Simulation summary

LDA predicts that α-hafnium metal (remark: doubtful) has an average vF of 3.366 10⁵ m/s.
HSE06 gives an indium-for-magnesium substitution in ZnMgS2 in P-4m2, no. 115 (on 1 of 8 sublattice sites) a theoretical largest energy gap near the Fermi level of 2.691 eV, a theoretical E_LUMO − E_HOMO of 0.321 eV, a net spin magnetisation per cell of 1 Bohr magnetons and a maximum atom-resolved spin moment of 0.299 Bohr magnetons.
Measurements on MnSb2 (Pnnm) find an ordered moment of 2.7 μB (for Mn, 4 K, powder neutron diffraction). MS-PBEl gives manganese diantimonide in Pa-3, no. 205 a DOS near EF (about ±0.4 eV) of 0.304 states/eV per atom, a near-EF spin polarization of 2.26 % and a maximum atom-resolved spin moment of 3.231 Bohr magnetons.
r²SCAN gives Rh substituting for Pd in Ca2PdH4 in I4/mmm (1 in 5) an a of 3.528 angstrom, a unit-cell edge length c of 13.89 angstrom, an average bond length at the dopant site (2 nearest neighbors) of 1.674 angstrom and a change in average atomic volume of -0.707 %.
PBEsol+DMFT gives CoIr2Mo in Amm2, no. 38 a largest paramagnetic-state d-shell local moment at long times of 0.392 Bohr magnetons and a highest instantaneous on-site magnetic moment of the d electrons of 1.765 Bohr magnetons.
PBEsol gives a neutral Al vacancy (site 3 of 3) in AgAl5 in P4/mmm (24-atom cell, Al-rich) (remark: doubtful) a defect formation energy of 0.74 eV.
LDA gives IrZr2P(001) surface in P21/m, no. 11 (d_slab = 14.1 Å) a workfunction of 2.22 eV.
r2SCAN+SOC predicts that CaBa4F10 in I4/m, no. 87 (remark: doubtful: it includes the strain energy of another functional's geometry) has a formation energy of -4.17 eV atom⁻¹.
EAM (force field) predicts that MgPd6Ag5 in Cmmm (remark: doubtful: it relaxed to a cell whose proportions differ from the given one's by over 8%; without LO-TO splitting) has a highest phonon wavenumber at q = 0 (without LO–TO splitting) of 321 cm⁻¹.
HSE06 gives a vanadium-for-niobium substitution in MoW4Nb2Ta in Pmmm, no. 47 (on 1 of 8 sublattice sites) a substitutional energy of 0.06 eV.
PBEsol gives SnIn2Au3(010) surface in P21/m, no. 11 (d_slab = 5.8 Å) a surface energy σ of 0.67 J m⁻².
HSE06 gives ZnCu6Pt5(001) surface in Immm, no. 71 (d_slab = 11.4 Å) (remark: doubtful: it includes the strain energy of another functional's geometry) a surface energy σ of 1.75 J m⁻².
rMS-RPBEl predicts that a gallium-for-cobalt substitution (site 1 of 2) in Ni15PtCo4 in P4/mmm, no. 123 (25% Ga doping) has a DOS near EF (about ±0.4 eV) of 0.983 states/eV per atom, a near-EF spin polarization of -60.07 %, a net spin magnetisation per cell of 14.83 Bohr magnetons and a maximum atom-resolved spin moment of 1.906 Bohr magnetons.
HISS predicts that Zr2N2Te(11-20) surface in P63/mmc, no. 194 (d_slab = 3.7 Å) (remark: doubtful: it includes the strain energy of another functional's geometry) has a surface energy σ of 1.04 J m⁻².
HSE06 predicts that a neutral phosphorus self-interstitial in palladium phosphide sulfide in P213, no. 198 (24-atom simulation cell) has a DOS near EF (about ±0.4 eV) of 0.326 states/eV per atom.
optB86b-vdW gives Cu2Nb(11-20) surface in P6/mmm, no. 191 (d_slab = 8.5 Å) a DOS near EF (about ±0.2 eV) of 0.906 states/eV per atom.